Simulation summary

Crystal  Space group  System  Method  Remark  Result  measured
cubic ZnCdNi₄O₈  F-43m, cubic  ferromagnetically ordered  GGA-PBEsol  -  heat of formation -0.95 eV atom⁻¹  -
rhombohedral TaV₂MoO₆  R3, rhombohedral  -  GGA-PBEsol  -  magnetization M 0.31 μB per atom  -
monoclinic CrPd₃Co₂O₆  C2/m, monoclinic  under biaxial strain of +1.5% in the (001) plane  GGA-PBEsol  -  atomic volume 10.6 A^3/atom  -
tetragonal Mg₂SnSiAs₄  I-4, tetragonal  -  GGA-PBEsol  -  lattice parameter a 5.999 Å; lattice parameter c 11.30 Å; density 4.045 g/cm3; average nearest-neighbor distance 2.457 Å; distance from magnesium to the closest atom in its first coordination shell 2.600 Å; longest Mg bond length in the first coordination shell 2.633 Å  -
MgI₂  -  two-dimensional structure, uniaxially strained in-plane by +1.6%, normal to a shortest lattice vector, remaining dimensions unchanged  GGA-PBEsol  -  calculated minimum direct band gap 4.005 eV  -
trigonal MgCdTe₂  P3m1, trigonal  uniaxial strain ∥ [11-20]: -3%  LDA  -  atomic volume 32.5 A^3/atom  -
tetragonal NaLiCl₂  P4/mmm, tetragonal  -  PET-MAD-S 1.6 (machine-learned potential)  -  G_Hill 19.04 GPa; Young's modulus (Voigt–Reuss–Hill average) 47.47 GPa; stiffness matrix element C11 55.17 GPa; stiffness matrix element C12 22.39 GPa; stiffness matrix element C13 15.65 GPa; stiffness matrix element C33 62.98 GPa  -
hexagonal-diamond Ge  P6₃/mmc, hexagonal  +2.4% shear deformation between [11-20] and [0001]  r²SCAN  without LO-TO splitting  highest-frequency Γ mode without LO–TO splitting 300 cm-1  unstrained Ge (4-layer polytype, P63/mmc): highest zone-centre phonon 299 cm⁻¹ (powder, Raman)
monoclinic LiScAs₂O₇  C2, monoclinic  uniaxial strain ∥ [100]: -2.4%  GGA-PBE  doubtful  hole effective mass (harmonic mean over directions) 1.786 m_e  -
2H-MoTe₂  P6₃/mmc, hexagonal  uniaxial strain ∥ [11-20]: +1%  r2SCAN+rVV10  -  atomic volume 25.9 A^3/atom  unstrained MoTe2 (P63/mmc): volume 24.96 Å³/atom (diffraction)
MoReS₄  -  two-dimensional structure, -1.6% in-plane biaxial strain  GGA-PBE  -  vacuum work function 4.49 eV  -
monoclinic Mn₅Ga₃Al₂  C2/m, monoclinic  magnetic moments reversed on every other (010) plane  GGA-PBE  -  calculated band gap Eg 0.00 eV  -
marcasite-type CrSb₂  -  -  LDA  -  magnetization M 0.67 μB per atom  CrSb2 (I4/mcm): saturation moment per atom 0.4 μB (saturation moment)
bayerite H₃AlO₃  P2₁/c, monoclinic  -  PET-OMat-S+D3(BJ) (machine-learned potential)  -  atomic volume 7.2 A^3/atom  -
tetragonal MgSn₅O₆  P4mm, tetragonal  under biaxial strain of +1.6% in the (001) plane  r2SCAN+D3(BJ)  -  hole effective mass (harmonic mean over directions) 1.440 m_e; strain-induced change in total energy 4.838 meV per atom; average in-plane normal stress (+ tensile, − compressive) 2.897 GPa  -
Cd2SeTe  P3m1  -  PBE+D3(BJ)  -  atomic volume 31.3 A^3/atom  -